rhombohedral Al2CaO6Sn (R32, rhombohedral), at a pressure of 10 GPa; rigid-ion Morse (force field); atomic volume: 9.6 Å3/atom
cubic lanthanum aluminum oxide (Pm-3m, cubic), -1.6% strain applied along the [111] axis; PBE; atomic volume: 11.0 Å3/atom; vs measured: unstrained LaAlO3 (Pm-3m): volume 11.08 Å³/atom (diffraction)
CdZnSeTe (I-4m2); MACE-MPA-0 (machine-learned potential); atomic volume: 29.9 Å3/atom
orthorhombic C3Hf3OZr (Pmmm, orthorhombic); MACE-MPA-0 (machine-learned potential); atomic volume: 12.5 Å3/atom
CuGaW2O8 (P2), +1.5% biaxial strain in the (100) plane; CHGNet 0.3.0 (machine-learned potential); atomic volume: 11.4 Å3/atom
orthorhombic CdF4Mg (Cmmm, orthorhombic), biaxially strained by +1% in the (001) plane; PBE; atomic volume: 13.7 Å3/atom
AlGaAs2 (Cm); PBEsol; atomic volume: 22.8 Å3/atom
tetragonal Fe2MnNi5Pd4 (P4mm, tetragonal), biaxially strained by -1.2% in the (110) plane; PET-OMat-S (machine-learned potential); atomic volume: 12.5 Å3/atom
L12 NbZn3 (Pm-3m, cubic); MACE-MPA-0 (machine-learned potential); atomic volume: 15.3 Å3/atom; vs measured: volume 15.22 Å³/atom (diffraction)
trigonal C3Ge3Sn2 (P3m1, trigonal); r2SCAN; atomic volume: 16.9 Å3/atom
Nb2CN (Pmmn), -1% uniaxial strain along [001]; PBEsol; atomic volume: 10.7 Å3/atom
RuIrGa2 (P4/mmm); PET-OMat-S (machine-learned potential); atomic volume: 14.0 Å3/atom